Compound, Space group, System, Method, Remark, Result, experimental value
MgPbP₂O₈, No. 12, -, PET-OMAD-S (machine-learned potential), -, Hill shear modulus 49.33 GPa; Hill-averaged Young's modulus 120.5 GPa; ν (Hill average) 0.221; aggregate compressional wave velocity VP 5.344 km s⁻¹; polycrystalline shear wave velocity 3.199 km s⁻¹; θD from the mean sound velocity 459.1 K, -
BaCu2TiTe3Se, P1, -, r²SCAN+D3(BJ)-ATM, doubtful, electron band mass 1.11 m₀, -
chromium silicide (CrSi₂), No. 70, +2% biaxial strain in the (001) plane, HSE06, without LO-TO splitting, highest phonon wavenumber at q = 0 (without LO–TO splitting) 526 1/cm, "unstrained CrSi2 (P6422): highest zone-centre phonon = 456 cm⁻¹ (single crystal, 295 K, circularly polarised Raman)"
intermetallic CoAu₃, No. 123, -, PBEsol, not the ground state, aggregate compressional wave velocity VP 3.612 km s⁻¹; polycrystalline shear wave velocity 1.459 km s⁻¹; θD from the mean sound velocity 197.4 K, -
yttrium gallium aluminum nitride (Y₂Ga₂AlN₅), No. 166, -, LDA, -, electron band mass 0.32 m₀, -
intermetallic LaNi₂Ga, No. 166, -, r²SCAN-L, -, electronic density of states near the Fermi level (within about 0.2 eV) 0.731 states/eV per atom; Fermi velocity averaged over the Fermi surface 3.916 10⁵ m/s, -
intermetallic MgTiCuZn, No. 216, +2% biaxial strain in the (110) plane, HSE06, -, electronic density of states near the Fermi level (within about 0.2 eV) 0.423 states/eV per atom; Fermi velocity averaged over the Fermi surface 5.409 10⁵ m/s; strain energy 7.188 meV per atom; average in-plane stress (σxx + σyy)/2 (tensile > 0) 3.652 GPa, -
vanadium cobalt germanide (VCoGe), No. 194, -, rSCAN, -, computed electronic band gap 0.0 eV, -
titanium molybdenum silicide (Ti₃MoSi₂), No. 42, +2% uniaxial strain along [010], MACE-MPA-0 (machine-learned potential), -, "strain energy 4.022 meV per atom; uniaxial stress (+ tensile, − compressive) 4.340 GPa", -
zirconium germanide (ZrGe), No. 63, "+3% biaxial strain in the (001) plane, other dimensions held", HSE06, -, lowest zone-centre optic mode frequency (negative when imaginary) 90.67 1/cm, -
BaCa3S4, Cmmm, -, HSE06, -, reciprocal of the direction-averaged inverse hole effective mass 0.570 m₀, -
CaCo2As2, P-3m1, -, PET-OMat-S (machine-learned potential), -, volume per atom 18 Å3/atom, -
Ca₄GeSe₅, No. 79, -, HSE06, without LO-TO splitting, highest phonon wavenumber at q = 0 (without LO–TO splitting) 206 1/cm, -
intermetallic WMo, No. 227, -, r2SCAN, doubtful, electronic density of states near the Fermi level (within about 0.2 eV) 0.455 states/eV per atom; Fermi velocity averaged over the Fermi surface 5.510 10⁵ m/s, -
Al2GaPO7, Cm, -, SevenNet-0 (machine-learned potential), -, bulk elastic modulus 157 GPa, -
AlBN₂, No. 115, at 2.5 GPa, LAK, -, computed electronic band gap 4.1 eV, -